{"formula": "ordered GeS₀.₂₅Se₀.₂₅Te₀.₅", "sg": "R3m", "xc": "r2SCAN meta-GGA", "lattice constant a [Å]": 4.026, "lattice constant c [Å]": 42.92, "density [g/cm³]": 5.431, "mean distance to the nearest neighbour [Å]": 2.695, "shortest distance from Ge to its first shell of neighbours [Å]": 2.580, "longest distance from Ge to its first shell of neighbours [Å]": 3.294}
{"formula": "ordered LaAl₀.₅In₀.₅O₃", "sg": "R-3", "xc": "HSE06 hybrid DFT", "lattice constant a [Å]": 5.641, "lattice constant c [Å]": 13.48, "density [g/cm³]": 6.916, "mean distance to the nearest neighbour [Å]": 2.032}
{"formula": "ZnSnP₂ (zinc tin phosphide)", "sg": "R3m", "xc": "r2SCAN meta-GGA", "lattice constant a [Å]": 4.001, "lattice constant c [Å]": 19.60, "density [g/cm³]": 4.512, "mean distance to the nearest neighbour [Å]": 2.414, "mean distance from P to its 4 nearest neighbours [Å]": 2.464, "experiment": "ZnSnP2 (chalcopyrite, I-42d): density = 4.527 g/cm³ (X-ray)"}
{"formula": "Sn₂Ge₄SeTe₅", "sg": "P3m1", "xc": "DFT (PBEsol)", "lattice constant a [Å]": 4.210, "lattice constant c [Å]": 21.13, "density [g/cm³]": 6.375, "mean distance to the nearest neighbour [Å]": 2.879}
{"formula": "Cs₂AgBiBr₆ (cesium silver bismuth bromide)", "sg": "Fm-3m", "xc": "HSE06 hybrid DFT", "lattice constant a [Å]": 11.42, "density [g/cm³]": 4.742, "mean distance to the nearest neighbour [Å]": 3.089, "experiment": "a = 11.278 Å (cubic double perovskite, 300 K, neutron powder diffraction)"}
{"formula": "α-bismuth oxide", "sg": "P2₁/c", "case": "(001) plane strained biaxially by +0.8%", "xc": "r2SCAN meta-GGA", "lattice constant a [Å]": 5.915, "lattice constant b [Å]": 8.289, "lattice constant c [Å]": 7.504, "density [g/cm³]": 9.155, "mean distance to the nearest neighbour [Å]": 2.149, "shortest distance from Bi to its first shell of neighbours [Å]": 2.122, "experiment": "Bi2O3 (alpha, monoclinic, P21/c): a = 5.849, b = 8.164, c = 7.504 Å (300 K, synchrotron powder XRD, on the paper's own axes); unstrained Bi2O3 (P21/c): density = 9.33 g/cm³ (296.45 K)"}
{"formula": "CdSn₂Se₂Te", "sg": "P3m1", "case": "(0001) plane strained biaxially by +1.5%", "xc": "r2SCAN meta-GGA", "lattice constant a [Å]": 4.352, "lattice constant c [Å]": 10.20, "density [g/cm³]": 6.305, "mean distance to the nearest neighbour [Å]": 2.982, "shortest distance from Sn to its first shell of neighbours [Å]": 2.996, "longest distance from Sn to its first shell of neighbours [Å]": 3.137}
{"formula": "Sc₂PtCuAl₄", "sg": "Amm2", "xc": "r2SCAN meta-GGA", "lattice constant a [Å]": 6.663, "lattice constant b [Å]": 4.142, "lattice constant c [Å]": 9.718, "density [g/cm³]": 5.653, "mean distance to the nearest neighbour [Å]": 2.554}